Computed values

tetragonal InAlP$_2$ (space group P$\bar{4}$m2) was studied in MACE-MPA-0 (machine-learned potential), where its volume equals 23.5 Å³ per atom.

orthorhombic Ta$_2$NbSi$_6$ (space group C222) (biaxially strained by +0.8% in the (001) plane) was studied in PBE, where its density of states within about 0.2 eV of the Fermi level equals 0.362 states/eV per atom, its energy relative to the unstrained cell equals 2.241 meV/atom and its mean in-plane stress, positive in tension equals 3.130 GPa.

hexagonal Cs$_2$Cd$_2$Cl$_3$Br$_3$ (space group P$\bar{6}$m2) was studied in PET-OMAD-S (machine-learned potential), where its volume equals 31.9 Å³ per atom.

Within r2SCAN, Rb4IrAuC4 (space group P-3m1) is found to have a computed smallest direct gap of 0.601 eV.

Within GW (G0W0 from PBE), monoclinic Sc$_2$InAlN$_4$ (space group P2/m) is found to have a computed band gap of 2.55 eV.

orthorhombic TaFeSi (space group Pnma) was studied in PBE, where its computed gap between filled and empty bands at the mesh's k-points, which can be wider than the band gap (0 if under 0.1 eV) equals 0.00 eV.

Within PBE, trigonal MgZnO$_2$ (space group P3m1) (biaxially strained by +1.6% in the (0001) plane) is found to have a computed smallest direct gap of 1.573 eV. As measured, MgZnO2 (alloy, P63mc) has a band gap of 4.5 eV (film).

Within WC, SnCdZn2O4 (space group Amm2) (remark: doubtful: it includes the strain energy of another functional's geometry) is found to have a formation energy of -1.27 eV per atom.

alpha-PbO2-type tin(IV) oxide (space group Pbcn) was studied in GW (G0W0 from PBE), where its computed band gap equals 2.52 eV. Experiment gives SnO2 (Pbcn) a band gap of 3.74 eV (film, optical transmission).

orthorhombic ZrTa$_2$WC$_4$ (space group Cmmm) (biaxially strained by +3% in the (010) plane, cell otherwise fixed) was studied in WC, where its density of states within about 0.2 eV of the Fermi level equals 0.326 states/eV per atom, its energy relative to the unstrained cell equals 49.07 meV/atom and its mean in-plane stress, positive in tension equals 21.55 GPa.

A nanosheet of chromium thiobromide (uniaxially strained in-plane by +1.2%, normal to a shortest lattice vector) was studied in PBE, where its magnetic moment equals 1.00 μB per atom.

Within PBEsol, Sr2Cu3O4Br2 (space group I4/mmm) (+0.5% uniaxial strain along [001]) is found to have a lattice constant a of 5.446 Å, a lattice constant c of 13.43 Å, a density of 4.917 g/cm³, a mean distance to the nearest neighbour of 2.273 Å, a shortest distance from Sr to its first shell of neighbours of 2.604 Å and a longest distance from Sr to its first shell of neighbours of 2.604 Å. When unstrained Sr2Cu3O4Br2 (I4/mmm) is measured, a = 5.489, c = 13.306 Å (diffraction).